DFT results

Mo1 Nb5 Sn2 (P-4m2, no. 115) was studied in PET-OMAD-S (machine-learned potential), where its frequency of the lowest Γ-point optical mode (negative values denote imaginary frequencies) equals 94.35 cm^-1.
Within PET-MAD-S 1.6 (machine-learned potential), Al1 B1 In2 Sb4 (Pm, no. 6) is found to have a frequency of the lowest Γ-point optical mode (negative values denote imaginary frequencies) of 29.74 cm^-1.
Hg2 In2 Sr1 (I4/mmm, no. 139) (on the lattice of SrHg2Al2) was studied in GGA-PBEsol, where its frequency of the lowest Γ-point optical mode (negative values denote imaginary frequencies) equals 42.44 cm^-1.
F3 K1 (R-3m, no. 166) was studied in GGA-PBEsol, where its frequency of the lowest Γ-point optical mode (negative values denote imaginary frequencies) equals 116.5 cm^-1, its ε∞ (isotropic average) equals 2.554, its zero-frequency electronic refractive index (directional average) equals 1.598 and its Δn (ne − no) equals 0.617.
Within r²SCAN, LaNiPdAs2 (I-4m2) (+1% biaxial strain in the (110) plane) is found to have a frequency of the lowest Γ-point optical mode (negative values denote imaginary frequencies) of -38.91 cm^-1.
Within GGA-PBEsol, ordered Sn0.4Si0.4Ge0.2 (R3m, no. 160) (-2.4% uniaxial strain along [0001], other dimensions held) is found to have a frequency of the lowest Γ-point optical mode (negative values denote imaginary frequencies) of 33.75 cm^-1.
Mg1 Se3 Zn2 (Pmn2_1, no. 31) was studied in GGA-PBEsol, where its frequency of the lowest Γ-point optical mode (negative values denote imaginary frequencies) equals 41.64 cm^-1, its ε∞ (isotropic average) equals 6.397, its κl,avg (300 K) equals 10.66 W m⁻¹ K⁻¹, its average lattice thermal conductivity of the isotopically pure crystal at 300 K equals 11.05 W m⁻¹ K⁻¹ and its zero-frequency electronic refractive index (directional average) equals 2.529. Experimentally, Mg1 Se3 Zn2 (alloy, P63mc) has a thermal conductivity of 2.287 W/(m K) (295 K, photopyroelectric calorimetry).
Within HSE, Mn2IrB2 (Cmmm) is found to have a frequency of the lowest Γ-point optical mode (negative values denote imaginary frequencies) of 167.5 cm^-1.
I1 Li1 (P-3m1, no. 164) (-0.5% uniaxial strain along [1-100]) was studied in HSE06+D3, where its frequency of the lowest Γ-point optical mode (negative values denote imaginary frequencies) equals 44.55 cm^-1.
Ca2MgH6 (P-3m1) was studied in GGA-PBEsol, where its frequency of the lowest Γ-point optical mode (negative values denote imaginary frequencies) equals -520.9 cm^-1, its ε∞ (isotropic average) equals 5.573, its zero-frequency electronic refractive index (directional average) equals 2.361 and its Δn (ne − no) equals 0.044.
Al1 Mn1 Os1 (P4/nmm, no. 129) (+1% uniaxial strain along [100]) was studied in HSE, where its frequency of the lowest Γ-point optical mode (negative values denote imaginary frequencies) equals 126.3 cm^-1.
Within GGA-PBEsol, GeSi5N8 (F-43m) is found to have a frequency of the lowest Γ-point optical mode (negative values denote imaginary frequencies) of 282.9 cm^-1, a κl,avg (300 K) of 80.73 W m⁻¹ K⁻¹ and an average lattice thermal conductivity of the isotopically pure crystal at 300 K of 86.13 W m⁻¹ K⁻¹.